DFT results

Task: estimate the rVV10 result for FeSbS2Se2 (P-6m2) (remark: not the ground state).
Answer: magnetic moment per atom 0.31 μB/atom

Q: What does DFT (LDA) give for FePtNi2 (Pmmm) (+2.4% biaxial strain in the (001) plane)?
A: The mean density of states in a window of roughly ±0.2 eV centred on E_F is 1.285 states/eV per atom, the average Fermi velocity is 2.385 10⁵ m/s, the degree of spin polarisation around E_F is -49.92 %, the max. atomic spin moment m_s is 2.694 μB, the elastic strain energy is 15.34 meV atom⁻¹ and the average of the two in-plane principal stresses (tension taken as positive) is 8.581 GPa.

Task: estimate the DFT (r2SCAN) result for CsCl-type ScRu.
Answer: V/N 16.4 A^3/atom
Experiment gives it a volume of 16.43 Å³/atom (diffraction).

Q: What does PET-OMAD-S (machine-learned potential) give for Ca2SrP2O8 (R-3m) (+2.4% uniaxial strain along [0001])?
A: The elastic strain energy is 3.624 meV atom⁻¹ and the applied uniaxial stress (σ > 0 for tension) is 3.977 GPa.

Q: What does PET-MAD-S 1.6 (machine-learned potential) give for Hg2BiCl (R3m)?
A: The V/N is 34.9 A^3/atom.

Task: estimate the SevenNet-0 (machine-learned potential) result for Na2Cu4S3 (C2/m).
Answer: V/N 16.7 A^3/atom
Measurements on it find a volume of 16.50 Å³/atom (diffraction).

Task: estimate the DFT-PBE result for PdCdInZn (P4mm).
Answer: mean density of states in a window of roughly ±0.2 eV centred on E_F 0.269 states/eV per atom and average Fermi velocity 9.896 10⁵ m/s

Q: What does DFT-PBE give for SiGe3 (P3m1)?
A: The V/N is 23.0 A^3/atom.

Task: estimate the GW (G0W0 from PBE) result for wurtzite aluminium antimonide (+0.75% biaxial strain in the (0001) plane).
Answer: calculated direct gap E_g,dir 1.585 eV
As measured, unstrained AlSb (cubic) has a smallest direct gap of 2.3 eV (4.2 K, at the Γ point).

Q: What does DFT (r2SCAN) give for a two-dimensional structure of ordered Hf0.5Ti0.5Se2 (+4% uniaxial strain along a shortest lattice vector, other dimensions held)?
A: The ionization energy is 5.66 eV.

Q: What does PET-OMAD-S+D3(BJ) (machine-learned potential) give for ordered W0.5Mo0.5Se2 (Pmma) (+1% biaxial strain in the (001) plane)?
A: The V/N is 19.0 A^3/atom.

Task: estimate the MACE-MPA-0+D3(BJ) (machine-learned potential) result for YOI (yttrium oxide iodide) (P4/nmm).
Answer: formation enthalpy -3.03 eV per atom

Task: estimate the DFT-PBE result for ordered Zr0.75Ti0.25O2 (I-42m) (+1.5% biaxial strain in the (001) plane).
Answer: ε_⊥ (normal to the (001) plane) -0.925 %

Q: What does DFT (r2SCAN) give for FeCoPtNi (Pmmm)?
A: The mean density of states in a window of roughly ±0.2 eV centred on E_F is 0.502 states/eV per atom, the average Fermi velocity is 4.413 10⁵ m/s, the degree of spin polarisation around E_F is -36.41 % and the max. atomic spin moment m_s is 3.182 μB.

Q: What does GW (G0W0 from PBEsol) give for YAgSTe (Pmm2)?
A: The calculated direct gap E_g,dir is 1.302 eV.

Q: What does SevenNet-l3i5 (machine-learned potential) give for AgCu5Sn2 (Amm2)?
A: The lowest optical-branch frequency at the BZ center (negative for an imaginary mode) is 42.90 cm^-1.

Task: estimate the DFT-PBE result for InGa3Al2P2As4 (P1) (P1 order with 36% unlike pairs) (remark: doubtful: it includes the strain energy of another functional's geometry).
Answer: energy relative to the P1 ordering with 50% unlike pairs 1.431 meV atom⁻¹

Task: estimate the DFT-PBE result for Hg2SeTe (P3m1).
Answer: V/N 33.9 A^3/atom

Task: estimate the PET-OMat-S (machine-learned potential) result for ordered In0.25Sc0.75N (P4/mmm).
Answer: formation enthalpy -1.38 eV per atom

Task: estimate the DFT-PBE result for Ag3Cu2NiSn2 (Pm) (+3% biaxial strain in the (001) plane).
Answer: mean density of states in a window of roughly ±0.2 eV centred on E_F 0.358 states/eV per atom

Task: estimate the DFT-PBE result for Ba2PbSnO6 (P4/mmm) (+3% biaxial strain in the (001) plane).
Answer: V/N 16.4 A^3/atom

Q: What does SevenNet-0 (machine-learned potential) give for YSc3InN5 (R3m)?
A: The formation enthalpy is -1.45 eV per atom.

Task: estimate the r²SCAN+rVV10 result for YNi3 (Pm-3m).
Answer: V/N 13.9 A^3/atom
Measurements on YNi3 (R-3m) find a volume of 14.57 Å³/atom (diffraction).

Task: estimate the PBE+D4 result for NaLiS2 (P-6m2).
Answer: electron band mass 0.49 m0

Q: What does SevenNet-0 (machine-learned potential) give for NbTi3O8 (C222)?
A: The V/N is 12.2 A^3/atom.

Task: estimate the DFT-PBEsol result for YLuO3 (P3m1) (+0.8% uniaxial strain along [0001]).
Answer: static dielectric constant κ 19.3

Q: What does GFN1-xTB (tight binding) give for PbSi4C5 (R3m)?
A: The electron band mass is 0.73 m0.

Q: What does DFT (LDA) give for rock-salt hafnium mononitride (Fm-3m)?
A: The elastic stiffness c44 is 130.4 GPa, the Poisson's ratio from the Hill-averaged bulk and shear moduli is 0.256, the isotropic aggregate V_P is 6.200 km s⁻¹, the speed of sound (shear waves, polycrystal) is 3.550 km s⁻¹ and the elastic Debye temperature θ_D is 525.6 K.
Experimentally, HfN (Fm-3m) has a C44 of 150 GPa (295 K, neutron scattering), a Poisson's ratio of 0.28 (sound velocity) and a Debye temperature of 421 K (B1, calorimetric, computed per mole of metal atoms, not per mole of all atoms, low-temperature specific heat).

Task: estimate the PBE+D3(BJ) result for 1T-titanium(IV) selenide (+3% biaxial strain in the (0001) plane).
Answer: length of lattice vector a 3.586 Å, c-axis length 5.772 Å, calculated density 5.316 g/cc, ⟨d_NN⟩ 2.563 Å, shortest Se–X distance (X in the first shell) 2.563 Å and first-shell Se bond distance (max.) 2.563 Å
In the lab, unstrained TiSe2 (1T high-temperature phase, P-3m1) shows a = 3.539, c = 6.008 Å (single crystal, 300 K, synchrotron single-crystal XRD). In the lab, unstrained TiSe2 (hexagonal, P-3m1) shows a density of 5.26 g/cm³.

Q: What does optB88-vdW give for Cd3BeS3Se (R3m) (+4.5% shear strain between [1-100] and [11-20])?
A: The calculated E_gap is 1.34 eV.

Task: estimate the SevenNet-0 (machine-learned potential) result for ZrCoP (F-43m) (remark: without LO-TO splitting).
Answer: ω_max(Γ) 248 cm^-1

Task: estimate the DFT-PBEsol result for CsMgF3 (caesium magnesium fluoride) (Pm-3m) (+1.6% biaxial strain in the (001) plane).
Answer: lowest optical-branch frequency at the BZ center (negative for an imaginary mode) 144.9 cm^-1, mean electronic dielectric constant ε_∞ 2.476, n_avg (long-wavelength limit, mean over directions) 1.574 and Δn (n_e − n_o) 0.000